{"formula": "Zr₄Co₇Ge₆", "sg": "Im3̄m, no. 229", "case": "point defect Hf(Zr), 25% Hf doping", "xc": "PBEsol", "density of states within about 0.4 eV of the Fermi level [states/eV per atom]": 0.537}
{"formula": "ZnSiN₂", "sg": "P3m1, no. 156", "case": "neutral point defect V(Zn), 36-atom supercell, elemental reference states", "xc": "PBE", "formation energy [eV]": 3.05}
{"formula": "GaNbO4", "sg": "Cmmm", "case": "(010) surface, 10.0 Å film", "xc": "PBE", "calculated smallest direct gap [eV]": 1.722}
{"formula": "SiC", "sg": "P6₃mc, no. 186", "case": "point defect B(C) (site 1 of 2), 25% B doping, +4.5% biaxial strain in the (0001) plane", "xc": "PBEsol", "calculated gap between filled and empty levels [eV]": 0.000}
{"formula": "VW₂NbS₈", "sg": "Pmm2, no. 25", "case": "neutral point defect v(S) (site 4 of 4), supercell of 24 atoms", "xc": "PBE+D3(BJ)", "remark": "doubtful", "net spin moment of the cell [μB]": 0.000}
{"formula": "YAlO₃", "sg": "R3̄c, no. 167", "xc": "PBE", "volume [Å³ per atom]": 10.4, "lab value": "YAlO3 (P63/mmc): volume 12.34 Å³/atom (diffraction)"}
{"formula": "CuAl2-type CrSb₂", "xc": "AM05", "density of states within about 0.4 eV of the Fermi level [states/eV per atom]": 0.665, "spin polarisation near the Fermi level [%]": 19.49, "largest spin moment on one atom [μB]": 2.121, "lab value": "CrSb2 (marcasite/loellingite type, Pnnm): ordered moment 1.94 μB (for Cr, 4 K, neutron diffraction)"}
{"formula": "LaCo2GeSi", "sg": "I4mm", "case": "(100) surface, 8.0 Å film", "xc": "PBE", "mean distance to the nearest neighbour [Å]": 2.393, "distance between the film's outermost nuclei [Å]": 6.406, "shortest distance between two atoms [Å]": 2.196}